Compound, Space group, System, Functional, Remark, Result, measured
ordered NbAs₀.₅P₀.₅, No. 8, under uniaxial strain of +2% in the [100] direction, DFT (PBE), -, maximum first-shell Nb–neighbour separation r_max 2.658 angstrom; ⟨ε⊥⟩ -0.520 %, -
KAu₃S₂, No. 12, under uniaxial strain of +0.75% in the [001] direction, r2SCAN meta-GGA, -, maximum first-shell S–neighbour separation r_max 2.340 angstrom, -
PbHgTe₂, No. 166, -, PET-OMat-S (machine-learned potential), -, volume 32.2 A^3/atom, -
LiPt7, Fm-3m, "+1.6% uniaxial strain along [110], other dimensions held", GFN1-xTB (tight binding), -, energy difference ΔE with respect to the unstrained lattice 3.488 meV/atom; σ_uniaxial (tensile > 0) 3.307 GPa, -
Na₂CdSiO₄, No. 20, -, DFT (PBEsol), -, volume 14.2 A^3/atom, -
Hf₂WSiO₈, No. 119, -, r2SCAN meta-GGA, doubtful: it includes the strain energy of another functional's geometry, formation enthalpy -2.95 eV per atom, -
IrRhCo2, P3m1, -, DFT (PBE), doubtful: it includes the strain energy of another functional's geometry, formation enthalpy 0.07 eV per atom, -
GaAl2P3, P3m1, -, PET-OMat-S (machine-learned potential), -, bulk modulus B 80 GPa, -
Mg3Zn3SSe5, Cm, +2.25% biaxial strain in the (001) plane, PET-OMAD-S (machine-learned potential), -, "energy difference ΔE with respect to the unstrained lattice 7.194 meV/atom; average in-plane normal stress (+ tensile, − compressive) 2.094 GPa", -
TlBi, No. 221, -, PET-MAD-S 1.6 (machine-learned potential), -, volume 30.9 A^3/atom, -
Ta2O5, Pbam, -, PBE0@PBE, -, calculated band gap Eg 5.55 eV, "Ta2O5 (Amm2): band gap = 4.0 eV (powder, diffuse reflectance)"
YGaAl₂O₆, No. 155, +1% equibiaxial strain in (0001), SevenNet-l3i5 (machine-learned potential), -, volume 10.8 A^3/atom, -
ordered PbZr₀.₅Ti₀.₅O₃, No. 123, initial structure: P4/mmm, DFT (PBE), -, hole conductivity effective mass (directional harmonic mean) 0.465 m_0; Voigt–Reuss–Hill shear modulus 83.48 GPa; VRH Young's modulus 214.0 GPa; elastic constant C11 275.6 GPa; elastic constant C12 118.2 GPa, "PbZr0.5Ti0.5O3 (alloy): shear modulus = 30 GPa (ceramic, sample possibly porous)"
HfGeSiO₆, No. 3, -, r2SCAN meta-GGA, -, crystallographic density Dx 3.864 g/cm^3; average nearest-neighbour interatomic distance 1.689 angstrom; cell parameter a 5.313 angstrom; b 6.090 angstrom; c-axis lattice parameter 5.606 angstrom; β (conventional cell) 117.3 degrees, -
ZrMoN₂, No. 164, "P3̄m1-ordered, unlike-pair fraction 25%", r2SCAN meta-GGA, -, volume 11.1 A^3/atom, -
PbCdTe2, R-3m, -, DFT (PBE), -, electronic density of states near the Fermi level (within about 0.2 eV) 0.118 states/eV per atom, -